DFT results

1. MnFe2B3 [P21/c]: r²SCAN magnetization M 1.06 Bohr magnetons per atom
2. NbMoN [No. 129]: r²SCAN shear modulus of elasticity 170.4 GPa, E 431 GPa
3. low cristobalite (silicon(IV) oxide): GGA-PBE theoretical minimum direct energy gap 5.51 eV; vs measured: SiO2 (P42/mnm): optical gap 8.75 eV (single crystal, 290 K, optical absorption threshold)
4. LuAl3C3 [No. 194]: r²SCAN formation energy per atom -0.47 eV atom⁻¹
5. WC-type vanadium(III) nitride [No. 187]: the RPA on formation and cohesion (on PBEsol's orbitals) formation energy in the random phase approximation -1.16 eV atom⁻¹, cohesive energy in the random-phase approximation 6.08 eV atom⁻¹; vs measured: VN (NaCl type, Fm-3m): cohesive energy 6.34 eV per atom; VN (cubic, Fm-3m): formation enthalpy -217 kJ/mol
6. TiMoP2 [No. 187]: r2SCAN+rVV10 volume per atom 14.7 Å³/atom
7. FeVSbO6 [No. 102]: r²SCAN formation energy per atom -1.95 eV atom⁻¹
8. KTiCl3 [No. 62]: r2SCAN+U+rVV10 formation energy per atom -2.04 eV atom⁻¹
9. HfTi2N3Br3 [No. 59]: GGA-PBE magnetization M 0.00 Bohr magnetons per atom
10. Hf6IrAs2 [P-62m]: r²SCAN formation energy per atom -0.84 eV atom⁻¹
11. Rb4Ti3Si4O16 [No. 160]: r²SCAN theoretical E_gap 3.73 eV
12. delafossite AgAlO2 [R-3m]: HSE theoretical E_gap 2.80 eV; vs measured: band gap 3.2 eV (3-layer polytype, powder, diffuse reflectance)
13. K2PtP2 [No. 63]: GGA-PBE formation energy per atom -0.35 eV atom⁻¹
14. LaFeN2 [No. 122]: r²SCAN volume per atom 14.3 Å³/atom
15. HfSn2O6 [Pnnm], gap: HSE06, wavelength: 589, thickness: 500: an independent-particle absorption spectrum with spin-orbit coupling (PBE, with HSE06's shift) theoretical optical absorption edge minus bandgap (with SOC) 0.68 eV, variation of the optical absorption onset with polarisation (SOC included) 0.50 eV, absorption coefficient at 589 nm with SOC 0.00 per μm, maximum theoretical photovoltaic efficiency of a 500 nm thick absorber layer including spin-orbit coupling 0.0 %, refractive index n at 589 nm (with SOC) 2.04, SOC-included refractive-index anisotropy Δn at 589 nm 0.096
16. YbAl2Si2 [P-3m1]: r²SCAN formation energy per atom -0.40 eV atom⁻¹
17. Gd2Nb3N5 [No. 194]: r²SCAN largest site-resolved magnetic moment 6.86 μB, μ0M 1.36 T, abs((N_↑ − N_↓)/(N_↑ + N_↓)) at EF 58 %, E(lowest non-FM order) − E(FM) 1 meV per magnetic atom
18. matlockite lead chloride fluoride: r2SCANh formation energy per atom -2.04 eV atom⁻¹; vs measured: formation enthalpy -1.847 eV/atom (298 K)
19. Te6ICl2 [No. 12]: r2SCAN+rVV10 formation energy per atom -0.21 eV atom⁻¹
20. LuRu2Si2 [No. 139]: GGA-PBE shear modulus of elasticity 76.2 GPa, E 197 GPa
21. K2Zr(BO3)2 [No. 166]: r2SCAN+rVV10 volume per atom 12.6 Å³/atom; vs measured: volume 12.83 Å³/atom (diffraction)
22. LiTbMgHg4 [I-4m2]: r²SCAN volume per atom 21.3 Å³/atom
23. Li6Sb [No. 71]: GGA-PBE theoretical E_gap 0.00 eV
24. CoFe2O4 (cobalt ferrite) [No. 160]: r2SCAN+U volume per atom 10.7 Å³/atom
25. rock-salt stannous telluride: PBEsol, quasi-harmonic to first order mean linear thermal expansivity at 300 K calculated with the PBEsol functional 19.8 ppm/°C, GGA-PBEsol mean Grüneisen coefficient at 300 K 2.11, αV BT (300 K, PBEsol) 2.76 MPa/K; vs measured: linear thermal expansion coefficient 20.8 10⁻⁶/K (300 K)
26. YTiCl7 [No. 146]: HSE theoretical minimum direct energy gap 2.73 eV
27. AgSbS2 [C2/c]: HSE formation energy per atom -0.21 eV atom⁻¹; vs measured: AgSbS2 (phase not stated): formation enthalpy -103 kJ/mol, or -0.267 eV/atom (298 K, EMF)
28. NdFe3(BO3)4 [R32]: a test of r2SCAN+U's magnetic order (no splitting calculated) mean AM spin splitting at the HSE06 level 0.000 eV
29. Fe6Ni2N [No. 139]: GGA-PBE formation energy per atom -0.02 eV atom⁻¹
30. SrZnSi [P63/mmc]: GGA-PBE calculated density 4.15 g/cc, decomposition energy ΔEd (compound minus competing phases) -65 meV atom⁻¹, energy of cohesion 2.87 eV atom⁻¹, electronic DOS g(EF) 0.22 per eV per atom; vs measured: density 4.13 g/cm³ (Ni2In type, direct density measurement)
31. CaCuO2 [No. 123], u: 12.0, double counting: fixed, kelvin: 600: PBEsol+DMFT at 600 K with U = 12 eV and a fixed double counting, paramagnetic theoretical paramagnetic-phase band gap from dynamical mean-field theory 0.0 eV, DFT+DMFT mass enhancement factor 2.7, linear specific-heat coefficient γ (DMFT, per f.u.) 5.1 mJ/(mol K²), max. long-lived local moment mz (DMFT, PM phase) 0.3 μB, highest DMFT-calculated instantaneous local moment along the quantization axis 0.81 μB; vs measured: CaCuO2 (P4/mmm): band gap 1.5 eV
32. SrLaCuCrO5 [No. 12]: r²SCAN magnetization M 0.00 Bohr magnetons per atom